ScAl3N4 in Amm2 by DD-r²SCANH -> calculated electronic band gap 4.71 eV
rhombohedral Ba₂CoGa in R3m, rhombohedral, under uniaxial strain of +1% in the [112̄0] direction by PBEsol -> calculated electronic band gap 0.00 eV
tetragonal Al₃P₂As in P4̄m2, tetragonal, at a pressure of 4 GPa by WC -> calculated electronic band gap 1.23 eV
monoclinic Ca₂PbBr₆ in C2/m, monoclinic by HSE06+D3(BJ) -> calculated electronic band gap 4.24 eV
Rb3LiI8 in Cm by vdW-DF3-opt2 -> calculated electronic band gap 1.22 eV
monoclinic W₂Ti₂Te₅Se₃ in Pm, monoclinic by optB88-vdW -> calculated electronic band gap 0.00 eV
monoclinic CdMg₃S₂Te₂ in Pm, monoclinic by GLLB-SC -> calculated electronic band gap 2.15 eV
monoclinic PbSnTeSe in P2₁/m, monoclinic by LDA -> calculated electronic band gap 0.18 eV
Nb2FeMn in Fm-3m by HSEsol -> calculated electronic band gap 0.00 eV
orthorhombic PbSnO₃ in Pnma, orthorhombic by HSE06 -> calculated electronic band gap 2.96 eV; vs observed: PbSnO3 (Fd-3m): band gap 2.8 eV (powder, UV-vis diffuse reflectance)
zircon-type TiSiO₄ by evGW0@r²SCAN -> calculated electronic band gap 5.09 eV
orthorhombic Ta₃Pd in Cmmm, orthorhombic by HSE06 -> calculated electronic band gap 0.00 eV
KSbSe2 in C2/c, on the lattice of KSbS2 by r²SCAN+rVV10 -> calculated electronic band gap 1.17 eV
tetragonal KAg₂PSe₄ in I4̄2m, tetragonal by HSE06 -> calculated electronic band gap 1.44 eV
orthorhombic Cd₃S₂Te in Imm2, orthorhombic by WC -> calculated electronic band gap 0.52 eV
cubic SrAg₅ in F4̄3m, cubic, at a pressure of 1 GPa by HSE06 -> calculated electronic band gap 0.00 eV